Calculated properties

TaTiC2 (R-3m) was studied in PBEsol, where its ρ_calc equals 10.03 g/cc, its mean nearest-neighbor separation equals 2.181 Å, its lattice parameter a equals 3.097 Å, its lattice parameter c equals 15.12 Å and its average of the 6 shortest interatomic distances from the Ti site equals 2.174 Å.
Within PET-OMAD-S (machine-learned potential), 2H-SiC is found to have a cell volume per atom of 10.4 Å^3/atom. As measured, SiC (P63mc) has a volume of 10.34 Å³/atom (diffraction).
Within LDA (VWN), cubic BAs (+2% biaxial strain in the (001) plane) is found to have a hole conductivity effective mass (directional harmonic mean) of 0.220 m_e.
AlInSc2N4 (Cmmm) was studied in AM05, where its cell volume per atom equals 10.8 Å^3/atom.
antifluorite Mg2Ge (Fm-3m) (at 3 GPa) was studied in PBE, where its longitudinal wave speed cL in a polycrystal equals 6.277 km/s, its polycrystalline shear wave velocity equals 3.862 km/s and its Debye temperature ΘD from the average sound velocity equals 461.1 K. Experimentally, Mg2Ge (Fm-3m) at ambient pressure has a Debye temperature of 492 K (from elastic constants measured by sound velocities at 80-300 K).
Mg2Sr Laves phase was studied in PET-OMAD-S (machine-learned potential), where its cell volume per atom equals 30.4 Å^3/atom. Experiment gives it a volume of 31.40 Å³/atom (diffraction).
Within r2SCAN, NaI (Fm-3m) (at 1 GPa) is found to have a calculated band gap Eg of 4.69 eV. Measurements on NaI (rock salt, Fm-3m) at ambient pressure find a band gap of 5.9 eV (mostly low-temperature values).
Within PW91, AlTi2N (P6_3/mmc) is found to have a cell volume per atom of 13.3 Å^3/atom.